Computed values

We ran PET-OMat-S (machine-learned potential) on monoclinic ordered Sc0.25In0.75N (space group #6) and found that its E_f is -0.39 eV atom⁻¹. When tetragonal Al1 Ga1 O6 W1 (space group #113) (-0.5% isotropic strain within the (001) plane) is calculated with SevenNet-0+D3(BJ) (machine-learned potential), the V/N is 10.2 Å³/atom. When hexagonal I2 Mo1 P2 W1 (space group #187) is calculated with SevenNet-0 (machine-learned potential) (remark: doubtful: it includes the strain energy of another functional's geometry), the E_f is 0.02 eV atom⁻¹. When tetragonal barium triselenide (space group #113) (+3% [100] uniaxial strain) is calculated with PBEsol, the V/N is 27.2 Å³/atom. Experiment gives unstrained BaSe3 (P-421m) a volume of 28.15 Å³/atom (diffraction). When tetragonal Ba1 Ca1 O6 Ti2 (space group #123) is calculated with PBEsol, the elastic stiffness coefficient c33 is 333.9 GPa, the elastic stiffness coefficient c44 is 89.83 GPa, the Poisson's ratio (Voigt–Reuss–Hill average) is 0.263, the longitudinal sound velocity v_l (polycrystalline) is 7.907 km s⁻¹, the speed of sound (shear waves, polycrystal) is 4.485 km s⁻¹ and the Debye characteristic temperature from elastic data is 648.5 K. We ran LDA on hexagonal Al4 As3 B4 N4 P1 (space group #187) and found that its calculated band gap is 0.00 eV. When trigonal O6 Sc1 Ti2 Y1 (space group #164) is calculated with MACE-MPA-0 (machine-learned potential), the elastic stiffness coefficient c44 is 67.59 GPa, the Poisson's ratio (Voigt–Reuss–Hill average) is 0.360, the longitudinal sound velocity v_l (polycrystalline) is 7.505 km s⁻¹, the speed of sound (shear waves, polycrystal) is 3.508 km s⁻¹ and the Debye characteristic temperature from elastic data is 509.4 K. We ran rVV10 on tetragonal Ca1 Se2 (space group #139) (+3% [001] uniaxial strain) and found that its lowest zone-centre optic mode frequency (negative when imaginary) is 30.94 1/cm.